Computed values

r2SCAN predicts that VMnIr6 [P4/mmm] has a density of states at the Fermi level with spin-orbit coupling of 0.76 per eV per atom and a cohesive energy per atom with spin-orbit coupling (SOC) of 6.17 eV atom⁻¹.
r2SCAN gives Ni2RuInC [P4/mmm, no. 123] a cell volume per atom of 12.1 Å^3/atom.
r2SCAN+U+rVV10 predicts that RbCuRhCl6 [C2, no. 5] has a magnetic moment of 0.11 μB per atom.
r2SCAN+rVV10 shifted to the HSE06 gap gives NHS2O4Cl2 [P21/c] an energy at which direct absorption first reaches 1 per micrometre of 6.08 eV, a calculated optical absorption onset relative to E_g of 0.13 eV, an energy at which direct absorption first reaches 10 per micrometre of 6.54 eV, an α_dir(589 nm) of 0.00 per μm and an ideal PCE at 0.5 μm absorber thickness (direct transitions only) of 0.0 %.
r2SCAN predicts that NdGeBO5 [P21/c, no. 14] (remark: 4f levels left out) has a calculated E_g (direct) of 5.08 eV.
r2SCAN gives CsZn4As3 [P4/mmm, no. 123] a conduction-band effective mass of 0.22 m0.
r2SCAN predicts that Rh4Zn2AlSn [P4/mmm, no. 123] has a free-carrier plasma frequency of 4.82 eV, a r.m.s. Fermi speed of 8.78 ×10⁵ m/s, an electrical resistivity times electron MFP of 21.5 ×10⁻¹⁶ Ω m², a min. plasma freq. of 4.79 eV, a highest plasma frequency ω_p in any direction of 4.83 eV and an electrical resistivity times electron mean free path (ρ·λ) for transport along the best axis of 21.5 ×10⁻¹⁶ Ω m².
r2SCAN predicts that La2Pd3Ga4Ge [P-4m2, no. 115] has a reflectance at a wavelength of 450 nm of 52 %, a reflectance at a wavelength of 550 nm of 56 %, a reflectance at a wavelength of 633 nm of 59 % and a reflectance at a wavelength of 650 nm of 61 %.
r2SCAN+U shifted to the HSE06 gap gives Mo2P4O15 [P21/c, no. 14] an energy at which direct absorption first reaches 1 per micrometre of 3.38 eV, a calculated optical absorption onset relative to E_g of 0.00 eV, an energy at which direct absorption first reaches 10 per micrometre of 4.87 eV, an α_dir(589 nm) of 0.00 per μm and an ideal PCE at 0.5 μm absorber thickness (direct transitions only) of 0.8 %.
r2SCAN predicts that K4CaPu3O8 [R-3m] has a shortest Pu–O bond length of 2.33 Å, a shortest Ca–O bond length of 2.43 Å and a shortest K–O bond length of 2.75 Å.
HSE06 gives ordered VBr0.5Cl1.5 [C2/m, no. 12] a largest magnitude of the magnetisation integrated over one V-centred atomic sphere of 2.49 Bohr magnetons.
r2SCAN+rVV10 gives Sr3Au2Zn2Sb4 [P-3m1, no. 164] a solar-weighted absorptance of an optically thick sample of 59 %, a T_lum (film thickness 10 nm) of 19 %, a spectral extent of optical hyperbolicity of 0.00 eV and an average interband ε₂ between 800 and 2500 nm of 4.6.
r2SCAN predicts that V2Ni8Pt [C2/m] has a μ_V of -0.15 Bohr magnetons and a μ_Pt of 0.10 Bohr magnetons.
r2SCAN+U gives AgCr3O8 [C2/m, no. 12] a B/G of 1.82, a longitudinal wave velocity of 4.76 km/s, a S-wave velocity V_S of 2.68 km/s, a mean sound velocity v_m of 2.98 km/s, a θ_Debye of 375 K and a κ_L,min of 1.0 W/m·K.
r2SCAN gives Ti2TaMo [F-43m] a Ti-3d N(E_F) per eV per Ti atom of 0.92, a Ta-5d N(E_F) per eV per Ta atom of 0.72 and a Mo-4d N(E_F) per eV per Mo atom of 0.73.
r2SCAN predicts that Ca2RhHfO6 [P21/c, no. 14] has a μ_Rh of 0.52 Bohr magnetons.
r2SCAN+U+rVV10 predicts that NiO2F [P-1, no. 2] has a single-crystal elastic constant C11 of 201 GPa, a single-crystal elastic constant C12 of 33.8 GPa, a single-crystal elastic constant C13 of 15.2 GPa, a single-crystal elastic constant C22 of 197 GPa, a single-crystal elastic constant C23 of 12.7 GPa and a single-crystal elastic constant C33 of 28.3 GPa.
r2SCAN gives YSbO4 [P21/c] (remark: elastically unstable) a single-crystal elastic constant C46 of -0.4 GPa.
GW (G0W0@r2SCAN) gives Sr2CoMoO6 [C2/m, no. 12] a calculated E_gap of 1.24 eV.
r2SCAN+rVV10 gives BaY2Te4 [Pnma] a cell volume per atom of 35.3 Å^3/atom. When BaY2Te4 (Pnma) is measured, the volume is 34.95 Å³/atom (diffraction).
r2SCAN+U+rVV10 gives NaPbCrCl6 [P-31c, no. 163] a Cl NQCC (absolute value) of 20.5 MHz and a highest pure quadrupole resonance frequency of chlorine of 11.7 MHz.
r2SCAN+U shifted to the HSE06 gap predicts that MnV4O12 [P1] has a refractive index at 589 nm in a direction 40° from the b axis of 2.55, a refractive index n for 589 nm light polarised at 53° to the c axis of 2.73 and a refractive index for 589 nm light polarised at an angle of 33° to the a-axis of 2.83.
r2SCAN gives Y6GaAl2 [Immm] a formation energy per atom of -0.36 eV atom⁻¹.
r2SCAN gives AgAu5Zn4 [P4/mmm, no. 123] a density of states at the Fermi level with spin-orbit coupling of 0.25 per eV per atom.